DFT results

Within DFT-r2SCAN, FeCo2Ni (I-4m2) (-1.6% biaxial strain in the (001) plane) is found to have a theoretical bandgap energy of 0.00 eV.
Ni4Pt2CoFe (P-4m2) was studied in PET-OMat-S (machine-learned potential) (remark: without LO-TO splitting), where its highest optical phonon frequency at Γ equals 247 cm^-1.
Within DFT-r2SCAN, PdTiGe (Pnma) ((100)-plane biaxial strain: -1.5%, cell clamped out of plane) is found to have a mean nearest-neighbour distance of 2.494 Å, a distance from germanium to the closest atom in its first coordination shell of 2.425 Å and a distance from germanium to the furthest atom in its first coordination sphere of 2.772 Å.
Within PET-MAD-S 1.6 (machine-learned potential), rutile WO2 is found to have a mean atomic volume of 11.0 Å³/atom. Experiment gives WO2 (P21/c) a volume of 11.09 Å³/atom (diffraction).
Ca2CdPBi (Cmc2_1) was studied in MACE-MPA-0 (machine-learned potential) (remark: without LO-TO splitting), where its highest optical phonon frequency at Γ equals 235 cm^-1.
Ga2CuAuLa (P4/nmm) (biaxially strained by -0.5% in the (001) plane) was studied in SevenNet-l3i5 (machine-learned potential), where its mean atomic volume equals 19.9 Å³/atom.
Pb3P4 (P-43m) was studied in DFT-r2SCAN, where its ΔH_f equals 0.33 eV atom⁻¹.
WTe2 (P-6m2) was studied in r²SCAN-L, where its theoretical bandgap energy equals 1.00 eV. As measured, WTe2 (Pmn21) has a band gap of 0.07 eV (nanostructure, 1 layer, micro-focus laser ARPES at 30-40 K).
Within PBEsol+DMFT, W3VCrN5 (R3m) (at 4.5 GPa) (remark: not the ground state) is found to have a max. long-lived d moment (PM state) of 2.672 Bohr magnetons and a largest instantaneous d-electron local moment of 2.931 Bohr magnetons.
Zr3GeAs (Cmcm) was studied in LDA (VWN), where its electronic DOS in a window of about ±0.2 eV centered on the Fermi energy equals 0.750 states/eV per atom.
Hf7Ga2O6 (C2/m) was studied in DFT (LDA), where its theoretical bandgap energy equals 0.00 eV.
CuAcTeO6 (P312) was studied in PBEsol+SOC, where its magnetic moment equals 0.22 μ_B/atom.
Ca3SiN3 (R-3) was studied in BLYP (remark: doubtful: it includes the strain energy of another functional's geometry), where its ΔH_f equals -1.12 eV atom⁻¹.
WTa3B3 (R3m) (under 12 GPa) was studied in optB88-vdW, where its theoretical bandgap energy equals 0.00 eV.
Within DFT-r2SCAN, SrCoGaO6 (P-31c) is found to have a density of 4.435 g cm⁻³, a mean nearest-neighbour distance of 1.910 Å, a length of lattice vector a of 5.018 Å and a c-axis length of 10.72 Å.
Within DFT-r2SCAN, Fe3In (Fm-3m) is found to have a ΔH_f of 0.16 eV atom⁻¹.
Within evGW0@r²SCAN, LaAu5S4 (P-1) is found to have a theoretical bandgap energy of 1.46 eV.
Within optPBE-vdW, NbLi3O4 (C2/m) is found to have a G_H of 38.50 GPa, a polycrystalline Young's modulus (Hill) of 101.8 GPa, a polycrystalline Poisson's ratio ν (Hill average) of 0.322, a longitudinal wave speed c_L in a polycrystal of 6.152 km s⁻¹ and an isotropic aggregate V_S of 3.151 km s⁻¹.
Within DFT-HSE06, Sn2Mn2Lu (I4/mmm) (biaxially strained by -1.5% in the (100) plane) (remark: not the ground state) is found to have a mean atomic volume of 22.7 Å³/atom.
AuIF6 (Fm-3m) was studied in PET-MAD-S 1.6 (machine-learned potential), where its ΔH_f equals -1.23 eV atom⁻¹.
Within HSE06+D3, B2ClBr5 (Pm) (under 4 GPa) is found to have a distance from boron to the furthest atom in its first coordination sphere of 1.885 Å and a volumetric change of -29.20 %.
gamma-InSe (R3m) (biaxially strained by +1.2% in the (10-10) plane) was studied in r²SCAN+D3(BJ), where its mean atomic volume equals 30.1 Å³/atom.
K2ZrTaO6 (Fm-3m) (+2.25% biaxial strain in the (001) plane) was studied in HSEsol, where its electronic DOS in a window of about ±0.2 eV centered on the Fermi energy equals 0.449 states/eV per atom, its energy difference ΔE with respect to the unstrained lattice equals 17.34 meV/atom and its average in-plane stress (tensile positive) equals 8.719 GPa.
Within rVV10, C8H7BrO2 (P-1) ((001)-plane biaxial strain: +2%, cell clamped out of plane) (remark: doubtful) is found to have a hole effective mass m_h* harmonically averaged over directions of 3.300 m_e.